Relaxed structures from a DFT study of vanadium (V, which isn't a vacancy) on As's site in As2Se3 (C2/m)

They can include metastable forms and reference structures, such as a clean host or a free molecule. Learned potentials proposed many of the starting structures, and made any amorphous part.

A periodic cell (As39Se60V, charge +2), relaxed in r2SCAN+rVV10:
100
Lattice="-13.6814 0 -0.0324 -6.0329 9.333 -9.487 -6.0329 -9.333 -9.487" pbc="T T T"
Se -13.862 0.001 -18.625
As -16.207 0.002 -17.653
Se -11.833 -1.858 -16.236
Se -18.668 -0.001 -16.223
Se -11.833 1.86 -16.234
Se -15.423 -1.883 -15.812
Se -22.272 0.001 -15.786
Se -15.427 1.884 -15.811
As -10.855 -3.734 -14.87
As -17.661 -1.875 -14.863
As -10.837 0.001 -14.864
As -17.665 1.872 -14.864
As -10.856 3.735 -14.869
As -14.042 -3.736 -13.556
As -20.918 -1.881 -13.62
As -14.099 -0.001 -13.584
As -20.92 1.881 -13.624
As -14.044 3.734 -13.557
Se -16.3 -3.747 -12.694
Se -16.339 -0.002 -12.672
Se -16.3 3.746 -12.692
Se -9.471 -5.579 -12.621
Se -9.474 5.579 -12.62
Se -9.412 -1.782 -12.528
Se -9.412 1.781 -12.531
Se -19.909 -3.745 -12.26
Se -19.909 3.746 -12.262
Se -13.065 -5.602 -12.185
Se -13.083 -1.851 -12.196
Se -13.084 1.848 -12.198
Se -13.066 5.6 -12.186
Se -20.088 -0.001 -12.121
As -8.678 -7.492 -10.78
As -15.53 -5.609 -10.792
As -8.706 -3.793 -10.809
As -15.541 -1.866 -10.801
V -8.748 -0.004 -10.781
As -15.543 1.865 -10.805
As -8.708 3.786 -10.814
As -15.53 5.603 -10.792
As -8.678 7.488 -10.781
Se -10.886 -0.001 -9.893
Se -11.027 -7.473 -9.817
Se -17.876 -5.601 -9.804
Se -11.03 -3.722 -9.808
Se -17.89 -1.868 -9.798
Se -17.889 1.87 -9.799
Se -11.029 3.722 -9.81
Se -17.875 5.599 -9.803
Se -11.026 7.474 -9.818
Se -7.849 -1.747 -9.31
Se -7.85 1.746 -9.31
Se -14.664 -7.461 -9.166
Se -14.666 -3.716 -9.184
Se -14.665 0 -9.194
Se -14.666 3.716 -9.184
Se -7.829 5.587 -9.152
Se -14.664 7.458 -9.166
Se -7.829 -5.588 -9.149
As -17.002 -7.468 -8.191
As -10.176 -5.64 -8.192
As -17.006 -3.724 -8.198
As -10.111 -1.922 -8.164
As -17.003 0.001 -8.185
As -10.11 1.929 -8.161
As -17.003 3.727 -8.196
As -10.174 5.643 -8.194
As -17.002 7.469 -8.19
Se -12.638 -5.599 -6.751
Se -5.797 -3.733 -6.758
Se -12.565 -1.868 -6.786
Se -5.8 0.001 -6.775
Se -12.566 1.872 -6.783
Se -5.796 3.734 -6.761
Se -12.636 5.598 -6.749
Se -9.402 -3.694 -6.364
Se -9.401 3.696 -6.363
Se -16.246 -5.616 -6.27
Se -16.242 -1.865 -6.312
Se -9.349 0.001 -6.301
Se -16.24 1.866 -6.311
Se -16.243 5.617 -6.271
As -11.63 -3.74 -5.381
As -4.81 -1.864 -5.394
As -11.574 0.002 -5.376
As -4.807 1.865 -5.394
As -11.627 3.742 -5.378
As -14.888 -3.728 -4.139
As -8.027 -1.86 -4.084
As -14.874 0.002 -4.13
As -8.024 1.856 -4.083
As -14.885 3.73 -4.141
Se -10.271 -1.864 -3.174
Se -10.269 1.862 -3.174
Se -3.428 0 -3.141
Se -13.876 -1.867 -2.765
Se -13.876 1.868 -2.763
Se -7.035 -0.003 -2.711
As -9.5 -0.004 -1.304
Se -11.839 0 -0.322

A periodic cell (As39Se60V, atomic moments summing to 1.8 μB), relaxed in r2SCAN+rVV10:
100
Lattice="-13.6814 0 -0.0324 -6.0329 9.333 -9.487 -6.0329 -9.333 -9.487" pbc="T T T"
Se -13.877 0 -18.65
As -16.21 0.003 -17.69
Se -11.827 -1.856 -16.232
Se -18.678 0.002 -16.243
Se -11.828 1.86 -16.234
Se -15.427 -1.863 -15.816
Se -22.262 0.002 -15.812
Se -15.428 1.867 -15.817
As -10.838 -3.745 -14.869
As -17.664 -1.875 -14.89
As -10.821 0.002 -14.867
As -17.664 1.877 -14.891
As -10.841 3.747 -14.871
As -20.889 -1.89 -13.655
As -20.888 1.891 -13.655
As -14.092 -3.738 -13.619
As -14.078 0 -13.591
As -14.094 3.739 -13.619
Se -9.47 -5.593 -12.663
Se -16.319 -3.729 -12.667
Se -16.321 -0.001 -12.669
Se -16.32 3.727 -12.667
Se -9.471 5.592 -12.662
Se -9.401 -1.803 -12.594
Se -9.397 1.802 -12.593
Se -19.897 -3.742 -12.278
Se -19.896 3.743 -12.276
Se -13.08 -5.596 -12.245
Se -13.085 -1.861 -12.223
Se -20.003 -0.001 -12.21
Se -13.085 1.861 -12.222
Se -13.08 5.595 -12.245
V -8.644 -0.002 -10.926
As -8.707 -7.463 -10.798
As -15.535 -5.6 -10.815
As -8.676 -3.734 -10.778
As -15.532 -1.867 -10.818
As -15.531 1.864 -10.818
As -8.678 3.732 -10.78
As -15.534 5.597 -10.815
As -8.706 7.46 -10.798
Se -11.035 -7.452 -9.818
Se -17.873 -5.603 -9.83
Se -11.017 -3.715 -9.835
Se -17.882 -1.871 -9.83
Se -10.987 0.003 -9.816
Se -17.881 1.874 -9.83
Se -11.016 3.717 -9.835
Se -17.872 5.604 -9.83
Se -11.034 7.454 -9.819
Se -7.85 -1.798 -9.268
Se -7.847 1.795 -9.271
Se -14.667 -7.465 -9.181
Se -7.82 -5.591 -9.165
Se -14.67 -3.73 -9.182
Se -14.673 0 -9.173
Se -14.668 3.731 -9.183
Se -7.821 5.591 -9.164
Se -14.666 7.465 -9.182
As -16.999 -7.463 -8.206
As -10.151 -5.577 -8.169
As -17.005 -3.717 -8.213
As -10.153 -1.814 -8.245
As -16.997 0.002 -8.206
As -10.153 1.82 -8.245
As -17.004 3.722 -8.214
As -10.151 5.584 -8.167
As -16.998 7.468 -8.205
Se -12.621 -5.586 -6.775
Se -5.793 -3.733 -6.75
Se -12.626 -1.865 -6.767
Se -12.625 1.87 -6.768
Se -5.793 3.737 -6.752
Se -12.621 5.589 -6.774
Se -5.802 0.001 -6.742
Se -16.24 -5.607 -6.306
Se -9.372 -3.746 -6.299
Se -16.235 -1.863 -6.339
Se -9.372 0.002 -6.332
Se -16.234 1.865 -6.339
Se -9.37 3.749 -6.299
Se -16.237 5.608 -6.305
As -11.611 -3.719 -5.395
As -4.79 -1.863 -5.375
As -11.618 0.002 -5.416
As -4.788 1.864 -5.375
As -11.61 3.721 -5.395
As -14.889 -3.726 -4.151
As -14.888 3.725 -4.152
As -8.051 -1.868 -4.129
As -14.883 0 -4.138
As -8.052 1.869 -4.129
Se -10.283 -1.867 -3.188
Se -3.442 -0.001 -3.172
Se -10.284 1.866 -3.187
Se -13.883 -1.867 -2.773
Se -7.047 0 -2.752
Se -13.883 1.865 -2.772
As -9.498 -0.002 -1.331
Se -11.837 0 -0.34

A periodic cell (As39Se60V, charge -2, atomic moments summing to 1.8 μB), relaxed in r2SCAN+rVV10:
100
Lattice="-13.6814 0 -0.0324 -6.0329 9.333 -9.487 -6.0329 -9.333 -9.487" pbc="T T T"
Se -13.85 -0.004 -18.71
As -16.126 0.116 -17.542
Se -18.719 -0.016 -16.269
Se -11.821 -1.858 -16.196
Se -11.764 1.867 -16.245
Se -15.316 1.868 -15.958
Se -22.233 0.004 -15.847
Se -15.425 -1.82 -15.747
As -17.667 -1.86 -14.861
As -10.84 -3.752 -14.848
As -10.768 -0.008 -14.838
As -10.776 3.733 -14.845
As -18.218 1.856 -14.733
As -20.607 1.872 -13.825
As -14.127 -3.739 -13.654
As -20.969 -1.905 -13.721
As -14.123 -0.002 -13.583
As -14.114 3.741 -13.607
Se -9.517 -5.622 -12.709
Se -16.343 -3.716 -12.675
Se -9.487 -1.807 -12.712
Se -9.512 5.581 -12.745
Se -16.357 0.014 -12.627
Se -16.336 3.71 -12.646
Se -9.6 1.776 -12.477
Se -13.102 -5.594 -12.291
Se -19.948 -3.738 -12.312
Se -13.101 -1.842 -12.253
Se -19.925 3.722 -12.304
Se -13.089 5.583 -12.254
Se -20.097 -0.018 -12.244
Se -13.132 1.857 -12.184
V -8.774 0.022 -10.988
As -8.796 3.563 -10.919
As -8.73 -7.474 -10.811
As -15.531 -5.61 -10.813
As -8.73 -3.733 -10.78
As -15.561 -1.853 -10.822
As -15.537 1.857 -10.823
As -15.565 5.574 -10.815
As -8.711 7.429 -10.738
Se -11.061 -3.649 -9.854
Se -17.892 5.609 -9.852
Se -11.022 -7.461 -9.773
Se -17.873 -5.603 -9.84
Se -17.894 -1.883 -9.844
Se -11.035 0.001 -9.752
Se -17.915 1.87 -9.827
Se -11.071 3.703 -9.762
Se -11.041 7.388 -9.828
Se -7.873 -1.807 -9.347
Se -7.891 1.803 -9.3
Se -14.653 -7.467 -9.212
Se -7.812 -5.569 -9.221
Se -14.674 -3.732 -9.184
Se -14.699 -0.007 -9.155
Se -14.695 3.733 -9.165
Se -7.836 5.642 -9.166
Se -14.676 7.454 -9.179
As -10.199 -1.869 -8.311
As -10.156 5.613 -8.26
As -17.024 -7.468 -8.189
As -17.001 -3.729 -8.219
As -17.032 0.004 -8.199
As -10.145 1.828 -8.187
As -17.041 3.699 -8.22
As -17.003 7.466 -8.214
As -10.07 -5.72 -8.028
Se -12.673 -5.592 -6.76
Se -5.778 -3.744 -6.708
Se -12.582 -1.893 -6.749
Se -5.81 -0.012 -6.722
Se -12.612 1.87 -6.713
Se -5.812 3.729 -6.739
Se -12.623 5.606 -6.725
Se -16.226 -1.862 -6.352
Se -16.251 1.862 -6.379
Se -16.198 -5.614 -6.348
Se -9.35 -0.005 -6.273
Se -16.244 5.6 -6.313
Se -9.352 -3.79 -6.246
Se -9.349 3.747 -6.235
As -11.591 -3.752 -5.359
As -11.586 -0.007 -5.373
As -4.794 1.855 -5.359
As -11.595 3.742 -5.354
As -4.768 -1.88 -5.343
As -14.93 -3.746 -4.189
As -8.109 1.868 -4.192
As -14.922 3.72 -4.158
As -8.068 -1.874 -4.148
As -14.903 -0.012 -4.143
Se -10.298 -1.883 -3.198
Se -3.466 0.005 -3.206
Se -10.31 1.858 -3.17
Se -13.902 -1.887 -2.803
Se -7.066 -0.008 -2.786
Se -13.896 1.859 -2.787
As -9.492 0.001 -1.324
Se -11.841 -0.001 -0.346

A periodic cell (As39Se60V, charge -3, atomic moments summing to 2.5 μB), relaxed in r2SCAN+rVV10:
100
Lattice="-13.6814 0 -0.0324 -6.0329 9.333 -9.487 -6.0329 -9.333 -9.487" pbc="T T T"
Se -13.847 0.006 -18.704
As -16.123 0.121 -17.5
Se -18.681 -0.003 -16.226
Se -11.741 1.867 -16.181
Se -11.818 -1.855 -16.149
Se -15.279 1.872 -15.944
Se -22.227 -0.003 -15.84
Se -15.416 -1.816 -15.702
As -10.839 -3.755 -14.815
As -17.653 -1.864 -14.821
As -10.742 -0.03 -14.788
As -10.737 3.72 -14.768
As -18.174 1.868 -14.679
As -20.57 1.881 -13.846
As -20.928 -1.903 -13.719
As -14.139 -3.741 -13.638
As -14.135 -0.002 -13.563
As -14.137 3.746 -13.59
Se -9.534 5.607 -12.752
Se -9.525 -5.609 -12.697
Se -9.447 -1.805 -12.72
Se -16.349 -3.713 -12.648
Se -16.366 0.017 -12.606
Se -16.357 3.719 -12.623
Se -9.648 1.825 -12.514
Se -13.112 -5.59 -12.272
Se -19.938 -3.738 -12.303
Se -20.074 -0.018 -12.252
Se -19.96 3.727 -12.309
Se -13.111 -1.836 -12.235
Se -13.159 1.866 -12.153
Se -13.102 5.583 -12.247
V -8.701 -0.01 -10.977
As -8.821 3.53 -10.992
As -8.737 -7.468 -10.794
As -15.536 -5.603 -10.772
As -15.57 -1.853 -10.79
As -15.544 1.86 -10.807
As -15.576 5.581 -10.798
As -8.721 -3.721 -10.738
As -8.704 7.437 -10.699
Se -17.88 -5.599 -9.807
Se -11.05 -3.638 -9.831
Se -17.903 -1.881 -9.818
Se -17.935 1.875 -9.804
Se -17.898 5.614 -9.832
Se -11.04 7.379 -9.781
Se -11.025 -7.462 -9.732
Se -11.023 0.011 -9.736
Se -11.079 3.715 -9.72
Se -7.869 -1.832 -9.276
Se -7.885 1.836 -9.31
Se -14.658 -7.463 -9.18
Se -7.807 -5.57 -9.212
Se -14.685 7.458 -9.153
Se -14.687 -3.727 -9.149
Se -14.715 0.007 -9.133
Se -14.715 3.732 -9.139
Se -7.828 5.669 -9.149
As -10.189 -1.846 -8.283
As -17.026 -3.734 -8.173
As -17.057 0.014 -8.183
As -10.139 1.828 -8.225
As -17.059 3.699 -8.202
As -10.14 5.596 -8.236
As -17.006 7.466 -8.18
As -17.038 -7.474 -8.145
As -10.067 -5.712 -7.997
Se -12.64 -5.585 -6.728
Se -5.777 -3.743 -6.673
Se -12.605 -1.883 -6.689
Se -5.824 0.006 -6.697
Se -12.61 1.875 -6.683
Se -5.828 3.739 -6.7
Se -12.61 5.606 -6.69
Se -16.27 1.868 -6.355
Se -16.193 -5.601 -6.336
Se -16.246 -1.849 -6.325
Se -16.252 5.593 -6.305
Se -9.347 -3.775 -6.216
Se -9.347 -0.007 -6.239
Se -9.34 3.746 -6.192
As -11.588 -3.739 -5.326
As -4.792 -1.884 -5.319
As -11.59 -0.001 -5.348
As -4.809 1.862 -5.326
As -11.591 3.739 -5.33
As -14.954 -3.724 -4.196
As -8.123 1.877 -4.178
As -8.082 -1.859 -4.136
As -14.935 -0.005 -4.135
As -14.933 3.73 -4.147
Se -10.306 -1.874 -3.172
Se -3.488 0.019 -3.19
Se -10.316 1.866 -3.142
Se -13.922 -1.877 -2.803
Se -7.077 -0.001 -2.769
Se -13.917 1.866 -2.782
As -9.497 0.018 -1.302
Se -11.844 0.008 -0.318

A periodic cell (As39Se60V, charge -1, atomic moments summing to 2.5 μB), relaxed in r2SCAN+rVV10:
100
Lattice="-13.6814 0 -0.0324 -6.0329 9.333 -9.487 -6.0329 -9.333 -9.487" pbc="T T T"
Se -13.873 0.003 -18.663
As -16.204 0.005 -17.702
Se -18.679 0.001 -16.262
Se -11.812 -1.866 -16.208
Se -11.816 1.867 -16.208
Se -15.428 -1.861 -15.824
Se -22.252 0 -15.836
Se -15.428 1.863 -15.824
As -10.819 -3.745 -14.863
As -17.668 -1.875 -14.912
As -17.667 1.878 -14.913
As -10.823 3.745 -14.866
As -10.786 0 -14.826
As -20.895 -1.892 -13.679
As -20.89 1.891 -13.68
As -14.099 -3.739 -13.62
As -14.083 -0.001 -13.59
As -14.096 3.736 -13.62
Se -9.475 -5.612 -12.692
Se -16.325 -3.726 -12.671
Se -9.413 -1.827 -12.654
Se -16.329 0 -12.676
Se -9.408 1.83 -12.654
Se -16.322 3.726 -12.671
Se -9.472 5.608 -12.689
Se -19.895 -3.735 -12.279
Se -19.893 3.733 -12.282
Se -13.075 -5.595 -12.249
Se -13.075 -1.863 -12.232
Se -20.01 0.001 -12.246
Se -13.075 1.861 -12.231
Se -13.073 5.593 -12.249
V -8.638 0 -10.943
As -8.708 -7.451 -10.81
As -15.541 -5.6 -10.82
As -8.654 -3.702 -10.778
As -15.536 -1.867 -10.825
As -15.535 1.862 -10.824
As -8.656 3.695 -10.778
As -15.54 5.593 -10.82
As -8.705 7.443 -10.808
Se -17.883 -1.87 -9.85
Se -11.041 -7.451 -9.829
Se -17.876 -5.601 -9.845
Se -11.015 -3.704 -9.839
Se -10.996 0 -9.811
Se -17.881 1.87 -9.849
Se -11.013 3.707 -9.842
Se -17.875 5.599 -9.845
Se -11.037 7.449 -9.829
Se -14.677 -7.465 -9.183
Se -7.819 -5.597 -9.173
Se -14.68 -3.732 -9.184
Se -7.852 -1.832 -9.249
Se -14.688 0 -9.173
Se -7.848 1.829 -9.244
Se -14.677 3.732 -9.185
Se -7.818 5.596 -9.172
Se -14.674 7.465 -9.182
As -10.153 1.811 -8.25
As -17.015 -7.461 -8.202
As -10.155 -5.565 -8.19
As -17.02 -3.716 -8.216
As -10.155 -1.807 -8.247
As -17.018 0.001 -8.206
As -17.018 3.721 -8.216
As -10.153 5.573 -8.187
As -17.013 7.467 -8.203
Se -12.63 -5.585 -6.788
Se -12.637 -1.866 -6.765
Se -12.635 1.868 -6.763
Se -12.627 5.587 -6.789
Se -5.794 -3.736 -6.746
Se -5.806 0.001 -6.739
Se -5.791 3.736 -6.745
Se -16.232 -1.864 -6.358
Se -16.229 1.863 -6.358
Se -16.233 -5.599 -6.337
Se -9.377 -3.751 -6.297
Se -9.372 0.002 -6.335
Se -9.374 3.75 -6.296
Se -16.229 5.6 -6.336
As -11.618 -3.723 -5.406
As -4.785 -1.866 -5.382
As -11.623 0.001 -5.426
As -4.78 1.868 -5.378
As -11.615 3.727 -5.404
As -14.887 -3.731 -4.148
As -8.054 -1.872 -4.128
As -14.886 -0.002 -4.138
As -8.056 1.869 -4.128
As -14.889 3.729 -4.147
Se -10.286 -1.866 -3.192
Se -3.443 -0.002 -3.189
Se -10.287 1.864 -3.192
Se -13.882 -1.868 -2.772
Se -7.048 -0.001 -2.753
Se -13.885 1.865 -2.77
As -9.507 -0.005 -1.327
Se -11.846 -0.001 -0.346

A periodic cell (As39Se60V, charge +1, atomic moments summing to 1 μB), relaxed in r2SCAN+rVV10:
100
Lattice="-13.6814 0 -0.0324 -6.0329 9.333 -9.487 -6.0329 -9.333 -9.487" pbc="T T T"
Se -13.874 0 -18.633
As -16.215 0.001 -17.675
Se -11.831 -1.86 -16.232
Se -18.678 -0.001 -16.227
Se -11.832 1.862 -16.233
Se -15.427 -1.87 -15.814
Se -22.273 0.001 -15.798
Se -15.432 1.871 -15.815
As -10.847 -3.741 -14.866
As -17.664 -1.874 -14.872
As -10.834 0.002 -14.864
As -17.666 1.873 -14.873
As -10.849 3.742 -14.867
As -14.076 -3.735 -13.589
As -20.914 -1.89 -13.626
As -14.084 -0.001 -13.578
As -20.913 1.89 -13.624
As -14.075 3.733 -13.587
Se -16.315 -3.734 -12.668
Se -16.328 -0.001 -12.667
Se -16.313 3.732 -12.667
Se -9.473 -5.593 -12.645
Se -9.422 -1.794 -12.557
Se -9.42 1.793 -12.557
Se -9.475 5.592 -12.643
Se -19.912 -3.741 -12.263
Se -19.911 3.74 -12.26
Se -13.075 -5.598 -12.215
Se -13.086 -1.859 -12.203
Se -20.038 -0.002 -12.16
Se -13.085 1.856 -12.202
Se -13.074 5.595 -12.214
V -8.68 -0.003 -10.867
As -8.698 -7.476 -10.785
As -15.538 -5.606 -10.8
As -8.703 -3.763 -10.783
As -15.536 -1.868 -10.806
As -15.535 1.864 -10.807
As -8.702 3.755 -10.782
As -15.537 5.6 -10.798
As -8.698 7.469 -10.785
Se -11.035 -7.458 -9.813
Se -17.878 -5.604 -9.816
Se -11.029 -3.715 -9.817
Se -17.887 -1.872 -9.811
Se -10.944 0.003 -9.812
Se -17.885 1.872 -9.81
Se -11.027 3.714 -9.815
Se -17.877 5.602 -9.815
Se -11.033 7.456 -9.813
Se -7.849 -1.786 -9.291
Se -7.849 1.785 -9.286
Se -14.668 -7.464 -9.171
Se -7.826 -5.587 -9.154
Se -14.669 -3.73 -9.183
Se -14.671 -0.001 -9.174
Se -14.668 3.729 -9.181
Se -7.825 5.586 -9.153
Se -14.667 7.463 -9.169
As -17.003 -7.468 -8.197
As -10.162 -5.604 -8.169
As -17.008 -3.722 -8.205
As -10.135 -1.846 -8.204
As -16.998 0 -8.193
As -10.135 1.85 -8.2
As -17.006 3.724 -8.203
As -10.161 5.605 -8.166
As -17.002 7.47 -8.195
Se -12.627 -5.594 -6.759
Se -5.795 -3.732 -6.751
Se -12.587 -1.867 -6.79
Se -5.8 0 -6.751
Se -12.589 1.869 -6.784
Se -5.795 3.734 -6.753
Se -12.624 5.595 -6.758
Se -16.243 -5.614 -6.286
Se -9.38 -3.737 -6.313
Se -16.235 -1.865 -6.328
Se -9.363 0 -6.345
Se -16.236 1.865 -6.325
Se -9.379 3.738 -6.309
Se -16.24 5.614 -6.285
As -11.61 -3.731 -5.385
As -4.796 -1.864 -5.38
As -11.603 0 -5.413
As -4.796 1.863 -5.38
As -11.608 3.731 -5.382
As -14.894 -3.727 -4.141
As -8.033 -1.867 -4.097
As -14.883 0 -4.13
As -8.032 1.864 -4.098
As -14.892 3.724 -4.144
Se -10.274 -1.864 -3.183
Se -3.438 -0.002 -3.151
Se -10.274 1.859 -3.184
Se -13.882 -1.867 -2.767
Se -13.882 1.864 -2.764
Se -7.04 -0.003 -2.718
As -9.501 -0.004 -1.314
Se -11.842 -0.001 -0.329

A periodic cell (As19Se30V, charge -2, atomic moments summing to 1.9 μB), relaxed in r2SCAN+rVV10:
50
Lattice="-0.8078 0 9.4708 6.8407 -9.333 0.0162 6.8407 9.333 0.0162" pbc="T T T"
Se 5.07 -1.912 0.231
Se 5.078 1.723 0.182
Se 4.956 -5.627 0.382
Se 11.754 -0.033 0.394
Se 4.962 5.622 0.366
As 2.785 -1.836 1.232
As 2.843 1.708 1.233
As 9.504 -3.827 1.314
As 9.427 -0.016 1.338
As 9.478 3.777 1.437
Se 7.122 -7.486 2.722
Se 6.99 -3.823 2.742
Se 6.96 -0.026 2.718
Se 7.008 3.774 2.706
Se 7.086 7.504 2.79
Se 3.44 -3.766 3.217
Se 10.132 -1.882 3.209
Se 3.509 -0.028 3.202
Se 10.177 1.839 3.233
Se 3.451 3.769 3.173
As 7.918 1.871 4.033
As 8.062 -5.658 4.079
As 7.897 -1.914 4.077
As 1.271 -0.005 4.079
As 8.062 5.656 4.116
As 5.037 2.081 5.381
As 4.759 5.738 5.383
As 4.829 -5.631 5.503
As 11.639 0.013 5.461
As 4.814 -1.809 5.981
Se 9.379 -3.733 6.33
Se 2.455 -1.935 6.303
Se 9.391 0.004 6.313
Se 2.797 1.796 6.305
Se 9.401 3.669 6.333
Se 5.849 3.986 6.715
Se 5.79 -7.533 6.81
Se 5.76 7.518 6.797
Se 5.992 0.525 6.868
Se 5.759 -3.946 6.99
V 3.668 -0.193 7.839
As 10.085 -1.879 8.201
As 3.385 3.677 8.176
As 3.317 -3.849 8.254
As 10.086 1.837 8.253
Se 7.916 -5.706 9.126
Se 1.296 -0.052 9.058
Se 7.786 -1.878 9.159
Se 7.799 1.888 9.217
Se 7.809 5.591 9.251

A periodic cell (As19Se30V, charge -3, atomic moments summing to 2.5 μB), relaxed in r2SCAN+rVV10 with forces of up to 0.12 eV/Å left:
50
Lattice="-0.8078 0 9.4708 6.8407 -9.333 0.0162 6.8407 9.333 0.0162" pbc="T T T"
Se 5.033 -1.819 0.305
Se 5.033 1.883 0.309
Se 4.971 -5.588 0.373
Se 11.742 0.03 0.434
Se 4.969 5.648 0.374
As 2.662 -1.829 1.15
As 2.662 1.892 1.153
As 9.502 -3.829 1.311
As 9.504 3.892 1.311
As 9.457 0.03 1.362
Se 7.001 -7.4 2.713
Se 7.003 7.46 2.713
Se 6.978 -3.765 2.77
Se 6.957 0.03 2.816
Se 6.978 3.822 2.77
Se 3.363 0.029 3.015
Se 3.415 -3.715 3.189
Se 10.169 -1.848 3.208
Se 10.171 1.904 3.208
Se 3.414 3.776 3.186
As 1.18 0.032 3.946
As 8.037 -5.61 4.086
As 7.96 -1.879 4.103
As 7.963 1.941 4.104
As 8.036 5.67 4.085
As 4.894 -1.216 5.355
As 4.895 1.278 5.355
As 4.961 -5.59 5.518
As 11.712 0.028 5.488
As 4.964 5.647 5.518
Se 9.514 -3.699 6.319
Se 2.779 -1.737 6.333
Se 9.447 0.029 6.304
Se 2.779 1.801 6.329
Se 9.512 3.758 6.32
Se 5.83 -7.516 6.853
Se 5.871 -3.902 6.924
Se 5.873 3.962 6.925
Se 5.829 7.572 6.854
Se 5.984 0.03 7.159
As 3.564 -3.681 8.112
V 3.482 0.035 8.116
As 3.562 3.739 8.112
As 10.106 -1.857 8.225
As 10.107 1.916 8.226
Se 7.844 -5.617 9.094
Se 1.074 0.03 9.095
Se 7.844 5.674 9.096
Se 7.808 -1.871 9.159
Se 7.809 1.931 9.159

A periodic cell (As39Se60V, charge -3, atomic moments summing to 2.5 μB), relaxed in r2SCAN+rVV10:
100
Lattice="-13.6814 0 -0.0324 -6.0329 9.333 -9.487 -6.0329 -9.333 -9.487" pbc="T T T"
Se -13.927 0.009 -18.679
As -16.216 0.011 -17.672
Se -11.878 -1.896 -16.283
Se -18.709 -0.005 -16.265
Se -11.885 1.892 -16.268
Se -22.393 0 -16.079
Se -15.488 1.849 -15.855
Se -15.462 -1.834 -15.849
As -10.857 0 -14.959
As -10.8 -3.707 -14.881
As -17.677 -1.881 -14.911
As -17.714 1.882 -14.908
As -10.81 3.714 -14.881
As -20.805 -1.27 -13.703
As -20.804 1.229 -13.724
As -14.091 -3.727 -13.628
As -14.06 -0.005 -13.597
As -14.088 3.719 -13.625
Se -9.44 -5.568 -12.732
Se -16.311 -3.693 -12.664
Se -9.243 -1.734 -12.659
Se -9.238 1.736 -12.66
Se -16.312 3.695 -12.666
Se -9.432 5.572 -12.719
Se -16.283 0.003 -12.646
Se -13.088 -5.58 -12.289
Se -13.089 5.58 -12.28
Se -13.046 -1.856 -12.245
Se -13.047 1.861 -12.245
Se -19.876 -3.928 -12.096
Se -19.863 3.932 -12.113
Se -19.755 -0.004 -11.882
As -8.432 -3.674 -10.889
As -8.42 3.669 -10.907
As -8.751 -7.434 -10.831
As -15.55 -5.59 -10.83
As -15.516 -1.86 -10.793
V -8.547 -0.001 -10.839
As -15.519 1.86 -10.794
As -15.542 5.583 -10.833
As -8.739 7.422 -10.822
Se -11.074 -7.43 -9.87
Se -17.886 -5.553 -9.899
Se -17.882 5.546 -9.892
Se -11.067 7.414 -9.862
Se -11.053 -3.652 -9.82
Se -17.842 -1.872 -9.818
Se -10.943 0.007 -9.817
Se -17.844 1.876 -9.814
Se -11.033 3.659 -9.824
Se -14.726 -7.488 -9.204
Se -7.865 -5.629 -9.173
Se -14.662 -3.754 -9.16
Se -7.78 -1.883 -9.209
Se -7.77 1.882 -9.215
Se -14.653 3.759 -9.166
Se -7.835 5.638 -9.185
Se -14.72 7.487 -9.211
Se -14.653 0.002 -9.147
As -17.086 -7.456 -8.282
As -10.208 -5.514 -8.268
As -10.147 -1.868 -8.306
As -10.13 1.876 -8.308
As -10.186 5.52 -8.279
As -17.088 7.456 -8.291
As -16.986 -3.768 -8.19
As -16.99 0.005 -8.178
As -16.977 3.775 -8.184
Se -12.683 -5.599 -6.771
Se -12.613 -1.85 -6.767
Se -12.603 1.861 -6.766
Se -12.652 5.602 -6.782
Se -5.786 -3.771 -6.724
Se -5.76 0.006 -6.708
Se -5.767 3.772 -6.719
Se -16.246 -5.683 -6.39
Se -16.223 -1.89 -6.358
Se -16.207 1.888 -6.358
Se -16.237 5.682 -6.387
Se -9.408 -3.787 -6.313
Se -9.386 3.786 -6.302
Se -9.327 0 -6.233
As -11.647 -3.73 -5.426
As -11.581 0.007 -5.4
As -11.628 3.739 -5.422
As -4.745 -1.882 -5.348
As -4.721 1.894 -5.332
As -8.103 -1.868 -4.207
As -14.895 0 -4.156
As -8.11 1.865 -4.215
As -14.791 -3.756 -4.088
As -14.791 3.756 -4.082
Se -10.307 -1.894 -3.211
Se -3.485 0.002 -3.238
Se -10.309 1.898 -3.209
Se -13.904 -1.802 -2.779
Se -7.103 -0.002 -2.826
Se -13.907 1.803 -2.775
As -9.554 -0.007 -1.372
Se -11.902 -0.007 -0.459

A periodic cell (As19Se30V, charge -3, atomic moments summing to 2.5 μB), relaxed in r2SCAN+rVV10 with forces of up to 0.11 eV/Å left:
50
Lattice="-0.8078 0 9.4708 6.8407 -9.333 0.0162 6.8407 9.333 0.0162" pbc="T T T"
Se 5.08 -1.711 0.112
Se 5.055 1.93 0.173
Se 4.947 -5.683 0.343
Se 11.761 0.022 0.321
Se 4.973 5.625 0.308
As 2.864 -1.715 1.225
As 2.765 1.846 1.184
As 9.508 3.83 1.233
As 9.537 -3.703 1.479
As 9.469 -0.083 1.455
Se 7.049 -3.768 2.701
Se 7.19 7.472 2.691
Se 7.109 -7.522 2.774
Se 7.009 -0.03 2.787
Se 7.011 3.824 2.807
Se 3.525 -3.755 3.113
Se 10.336 -1.853 3.085
Se 3.559 0.009 3.18
Se 10.167 1.863 3.228
Se 3.477 3.759 3.222
As 8.096 -5.669 4.109
As 1.316 -0.01 4.053
As 7.954 1.927 4.131
As 8.161 5.664 4.085
As 7.786 -1.924 4.169
As 4.732 -5.718 5.33
As 5.332 -2.059 5.271
As 11.561 -0.011 5.394
As 4.746 5.618 5.427
As 4.747 1.795 5.924
Se 9.317 -3.68 6.289
Se 2.729 -1.778 6.343
Se 9.319 -0.035 6.263
Se 2.391 1.925 6.262
Se 9.348 3.758 6.254
Se 5.719 -7.523 6.727
Se 5.857 -3.982 6.68
Se 5.718 7.514 6.742
Se 6.018 -0.487 6.863
Se 5.707 3.93 6.905
V 3.649 0.196 7.795
As 3.305 -3.529 8.002
As 10.06 -1.825 8.215
As 3.265 3.847 8.234
As 10.052 1.893 8.257
Se 1.293 0.051 9.044
Se 7.893 5.712 9.118
Se 7.793 -5.627 9.242
Se 7.791 -1.904 9.25
Se 7.77 1.909 9.162
